Task: estimate the HSE06@PBE result for NbO₈TaY₂ (space group #5).
Answer: calculated min. direct gap 5.903 eV

Task: estimate the MS2 result for F₆KNa₂Sc (space group #225).
Answer: calculated min. direct gap 5.479 eV

Task: estimate the hybrid DFT (HSE06) result for Cu₂K₂SeTe (space group #99).
Answer: calculated min. direct gap 1.516 eV

Q: What does mBJ give for AlO₆Sc₂Y (space group #187)?
A: The calculated min. direct gap is 5.226 eV.

Task: estimate the GFN1-xTB (tight binding) result for C₅Si₄Sn (space group #156) ((112̄0) biaxial strain, ε = +1%).
Answer: calculated min. direct gap 2.626 eV

Task: estimate the hybrid DFT (HSE06) result for BaHf₂O₆Sr (space group #44).
Answer: calculated min. direct gap 5.551 eV

Task: estimate the HSE06@PBE result for a sheet of HfZrS4.
Answer: calculated min. direct gap 2.092 eV

Task: estimate the B3LYP result for Cd₂STe (space group #8).
Answer: calculated min. direct gap 1.955 eV

Q: What does DFT (PBE) give for Ga₄S₂SeTe (space group #42) ([001] axis strained uniaxially by -1.5%) (remark: doubtful: the gap is so narrow that the bands may be crossed or inverted)?
A: The calculated min. direct gap is 0.060 eV.

Q: What does DFT (PBE) give for AuScCl4 (space group C2/m) (at 6 GPa)?
A: The calculated min. direct gap is 0.824 eV.

Task: estimate the HSEsol result for Mg₆S₄SeTe (space group #156).
Answer: calculated min. direct gap 1.962 eV

Q: What does HSE06@PBE give for cubic HfO2 (space group Fm-3m)?
A: The calculated min. direct gap is 5.538 eV.
As measured, HfO2 (phase not stated) has a smallest direct gap of 5.9 eV.

Task: estimate the TPSS result for clinoenstatite-type magnesium metagermanate (pressure: 1.5 GPa).
Answer: calculated min. direct gap 2.633 eV
Experimentally, MgGeO3 (Pbca) at ambient pressure has an optical gap of 5.68 eV (polycrystal, 295 K, diffuse reflectance).

Q: What does GW (G0W0 from PBE) give for GeSi₅ (space group #119)?
A: The calculated min. direct gap is 1.125 eV.

Q: What does GLLB-SC give for nitratine (NaNO3) (space group R-3c) (-2.4% biaxial strain in the (0001) plane)?
A: The calculated min. direct gap is 5.865 eV.

Task: estimate the DFT (PBEsol) result for thorium titanate (space group #12).
Answer: calculated min. direct gap 3.270 eV

Q: What does hybrid DFT (HSE06) give for AsHfI (space group #156)?
A: The calculated min. direct gap is 2.649 eV.

Task: estimate the DFT (LDA) result for B2NP (space group Cmm2) (at 1.5 GPa) (remark: doubtful: the gap is so narrow that the bands may be crossed or inverted).
Answer: calculated min. direct gap 0.681 eV

Task: estimate the HSE06@PBE result for aluminium fluoride (space group #221) (uniaxial ε_[001] = +3%, ε_⊥ = 0).
Answer: calculated min. direct gap 10.39 eV
In the lab, unstrained AlF3 (R-3c) shows a band gap of 11.0 eV (approximate value).

Task: estimate the hybrid DFT (HSE06) result for a sheet of ScGe2SbS5 (+2% uniaxial strain along a shortest lattice vector).
Answer: calculated min. direct gap 1.179 eV

Task: estimate the revPBE+D3(BJ) result for wurtzite beryllium sulphide (space group #186).
Answer: calculated min. direct gap 5.432 eV

Task: estimate the hybrid DFT (HSE06) result for hafnium titanate (space group #173).
Answer: calculated min. direct gap 5.769 eV

Q: What does DFT (LDA) give for BiCsO₂ (space group #99)?
A: The calculated min. direct gap is 1.844 eV.

Task: estimate the HSE06@PBE result for rhombohedral germanium monoselenide (space group #160) (remark: doubtful: the step to a band edge, which was taken from another method's bands, may not hold here).
Answer: calculated min. direct gap 0.307 eV
As measured, GeSe (Pnma) has a smallest direct gap of 1.15 eV (single crystal, room-temperature absorption).